DFT results

HSE06 gives AlIrRuTa (space group #47) an enthalpy of formation of -0.8 eV per atom.

r2SCAN gives ordered Ga₀.₆Al₀.₄N (space group #44) a mass density of 5.035 g/cm^3, a mean NN distance of 1.909 angstrom, a length of lattice vector a of 3.144 angstrom, a lattice parameter b of 15.72 angstrom, a lattice constant c of 4.445 angstrom and a mean bond length between the N site and its 4 nearest neighbours of 1.926 angstrom.

AM05 gives InPdTa (space group #63) (remark: doubtful: it includes the strain energy of another functional's geometry) an enthalpy of formation of -0.2 eV per atom.

PBEsol predicts that BaGe₂O₃ (space group #74) has a volume of 18 A^3/atom.

PBEsol predicts that Al₂Ge₂O₇ (space group #12) has an enthalpy of formation of -2.3 eV per atom.

r2SCAN predicts that LuGa3SiGe3O14 (space group C2/m) (remark: doubtful: the cell and its end members may not have kept one structure) has a mixing energy relative to Lu₄SiGe₃O₁₄ and Ga₄SiGe₃O₁₄ in the R-3m structure of -0.557 meV/atom.

PBEsol predicts that IrCu2 (space group P-62m) has a volume of 13 A^3/atom.

PBEsol predicts that AuKRbAs (space group #40) has a calculated energy gap of 1.0 eV.

r2SCAN predicts that RuFeCaBa₃O₉ (space group #156) has an enthalpy of formation of -2.4 eV per atom.

HSE06 predicts that PtMo₃Nb₄ (space group #47) (+4.5% (001) biaxial strain) has a min. optical phonon freq. at Γ (imag. as negative) of 67.96 cm-1.

PBE0 gives La₂MgGeO₆ (space group #148) (P = 15 GPa) a calculated energy gap of 6.8 eV.

rMS-RPBEl gives InAg₂Ti (space group #216) a calculated energy gap of 0.0 eV.

PBEsol gives Pd₂SrSiAs (space group #107) an elastic constant C33 of 160.9 GPa, an elastic constant C44 of 52.74 GPa, a ν_H of 0.311, a polycrystalline longitudinal elastic wave velocity v_l of 4.717 km s⁻¹, a polycrystalline transverse sound velocity of 2.471 km s⁻¹ and a Debye temperature derived from elastic moduli of 310.9 K.

r2SCAN gives Pd₃ZrB (space group #221) a volume of 15 A^3/atom.

rMS-RPBEl gives Mg3Y2Sc (space group P4/mmm) an enthalpy of formation of -0.1 eV per atom.

r2SCAN predicts that SrGe₄Se₂S₃ (space group #71) has an enthalpy of formation of -0.5 eV per atom.

PET-OMat-S (machine-learned potential) predicts that ZnNiPt₂ (space group #65) has an enthalpy of formation of -0.3 eV per atom.

SevenNet-l3i5 (machine-learned potential) gives GaTi₃N₂ (space group #194) (remark: without LO-TO splitting) a maximum zone-center phonon frequency (no LO-TO splitting) of 593 cm-1.

r²SCAN+D3(BJ) gives Ti2WMoS2Se6 (space group Pmm2) (-2% biaxial strain in the (010) plane) a volume of 20 A^3/atom.

PET-MAD-S 1.6 (machine-learned potential) predicts that PdLu (space group #63) has a volume of 21 A^3/atom. In experiments on PdLu (Pm-3m), the volume is 19.91 Å³/atom (diffraction).

SevenNet-l3i5 (machine-learned potential) gives W4NbMo3 (space group Cm) a volume of 16 A^3/atom.

vdW-DF-C09 gives CuMgNaF₆ (space group #149) a maximum atom-resolved spin moment of 1.029 μ_B.

PBEsol+D3 predicts that Au₃Cs₃P₂ (space group #166) has a min. optical phonon freq. at Γ (imag. as negative) of 41.51 cm-1.

LDA gives TiSiC2 (space group R3m) (+2% biaxial strain in the (0001) plane, other dimensions held) an energy difference ΔE with respect to the unstrained lattice of 13.24 meV/atom and an average in-plane normal stress (+ tensile, − compressive) of 9.014 GPa.